compound & space group & system & theory & volume [Å³/atom] & experimental value \\
\hline
trigonal Ti3Nb3Al2C4 & P3m1, trigonal & - & PBE & 13.1 & - \\
monoclinic SnGe3O8 & C2/m, monoclinic & uniaxial [001] strain of -1% & rigid-ion Morse (force field) & 10.0 & - \\
trigonal LaYO3 & P-3m1, trigonal & (10-10)-plane biaxial strain: +1% & PBEsol & 14.7 & - \\
orthorhombic PbCd4Se5 & Imm2, orthorhombic & (010)-plane biaxial strain: +0.75% & PBE & 32.0 & - \\
trigonal AlB2As3 & P3m1, trigonal & - & r2SCAN+rVV10 & 17.2 & - \\
orthorhombic Sr3ZrHfTiO9 & Amm2, orthorhombic & under 3 GPa pressure & LDA & 12.7 & - \\
ReTiS2Se2 & P3m1 & - & rev-vdW-DF2 & 19.6 & - \\
tetragonal AlPS4 & P-42c, tetragonal & (001)-plane biaxial strain: +3% & rev-vdW-DF2 & 24.7 & unstrained AlPS4 (P222): volume 23.99 Å³/atom (diffraction) \\
berndtite (SnS2) & P-3m1, trigonal & uniaxial [1-100] strain of +0.5% & r2SCAN+D3(BJ) & 23.0 & - \\
Hf3ZrN4 & Cmmm & +1.5% uniaxial strain along [001] & PBE & 11.9 & - \\
rhombohedral In4P3As & R3m, rhombohedral & - & PBEsol & 26.1 & - \\
tetragonal Cs4NaLiSb2Cl12 & I4/mmm, tetragonal & - & PET-OMat-S+D3(BJ) (machine-learned potential) & 30.4 & - \\
hexagonal AlN & P-6m2, hexagonal & - & PBE+D3 & 8.9 & AlN (P63mc): volume 10.43 Å³/atom (diffraction) \\
BeSO4 & F-43m & - & MACE-MPA-0 (machine-learned potential) & 15.0 & BeSO4 (I-4): volume 11.59 Å³/atom (diffraction) \\
rhombohedral AgHfS2 & R3m, rhombohedral & - & PBEsol & 18.5 & - \\
hexagonal NbN & P6_3mc, hexagonal & - & PBE & 13.2 & NbN (Fm-3m): volume 10.57 Å³/atom (diffraction) \\
NaLiS2 & P63/mmc & +0.75% biaxial strain in the (0001) plane & LDA & 18.3 & - \\
rock-salt ZrN & Fm-3m, cubic & - & PW91 & 12.0 & volume 11.99 Å³/atom (diffraction) \\
rhombohedral MgScAlO4 & R3m, rhombohedral & (0001)-plane biaxial strain: +1% & rigid-ion Morse (force field) & 10.9 & - \\
CsCl-type BaS & - & - & r2SCAN & 28.2 & BaS (Fm-3m): volume 32.58 Å³/atom (diffraction) \\
monoclinic Be5Fe2Al4 & C2/m, monoclinic & - & PBE & 11.3 & - \\
Ge3Si3N8 & P-6 & - & PBEsol & 11.5 & - \\
monoclinic K2PbSiTe4 & C2/m, monoclinic & (001)-plane biaxial strain: +1.5% & PBE & 35.0 & - \\
tetragonal PtPdFe2 & P4mm, tetragonal & - & PET-OMat-S (machine-learned potential) & 13.9 & - \\